Calculated properties

[GGA-PBEsol] triclinic KVOBr3Cl [P1] (remark: doubtful): mean electronic relative permittivity = 5.021, long-wavelength refractive index (mean over directions) = 2.241
[HSE] monoclinic LaHSe2 [P21/m], lattice parameters set to LaHS2 values: calculated smallest direct gap = 2.419 eV
[DD-RSH-CAM] YHf2TaO8 [I-4m2], on the lattice of YGe2TaO8: calculated band gap = 6.28 eV
[evGW@r2SCAN] monoclinic Li2Tl2STe3 [C2], (001) biaxial strain, ε = -0.5%: calculated band gap = 1.67 eV
[AM05] cubic BaSrAl4 [F-43m]: density of states within about 0.2 eV of the Fermi level = 0.537 states/eV per atom
[HSE] YSbO4 [Cmmm]: calculated band gap = 3.05 eV
[GGA-PBEsol] Zr3ScCd4 [I4mm], on the lattice of Zr3ScAu4: lowest optical phonon at the zone centre (negative if imaginary) = 59.56 cm⁻¹
[HSE06+D3(BJ)] tetragonal Hf3Te2 [I4/mmm], +4.5% [100] uniaxial strain: volume = 23.1 Å³/atom
[r2SCAN+D3(BJ)] Cs3AuSeS [R3c]: hole mass (harmonic mean over directions) = 2.006 m_e
[DD-RSH-CAM] tetragonal lithium peroxide (LiO) [P42/mnm], external pressure of 10 GPa: calculated smallest direct gap = 9.197 eV [experiment: LiO (P63/mmc) at ambient pressure: optical gap 3.0 eV (powder, 295 K, UV/Vis diffuse reflectance)]
[PET-MAD-S 1.6 (machine-learned potential)] In6Bi3Te2Se [C2/m]: shear modulus (Hill average) = 24.00 GPa, Young's modulus (Hill average) = 61.90 GPa, highest zone-centre vibration of the computed cell = 128.0 cm⁻¹, Poisson's ratio (Hill average) = 0.289, longitudinal speed of sound in a polycrystal = 3.233 km/s, transverse speed of sound in a polycrystal = 1.760 km/s
[vdW-DF-cx] tetragonal CdFe2SiP [I4mm]: volume = 13.7 Å³/atom
[PBEsol+U] tetragonal LaVO4 [I41/amd]: calculated smallest direct gap = 3.141 eV
[GGA-PBEsol] orthorhombic TlInS [Cmcm], (001) biaxial strain, ε = -1.6%: lowest optical phonon at the zone centre (negative if imaginary) = 33.40 cm⁻¹
[rSCAN] tetragonal aluminum (Al) [I4/mmm] (remark: doubtful): mean Fermi velocity = 15.29 10⁵ m/s
[PBEsol+D3(BJ)] monoclinic Sr6As3I2Cl [C2/m]: hole mass (harmonic mean over directions) = 0.585 m_e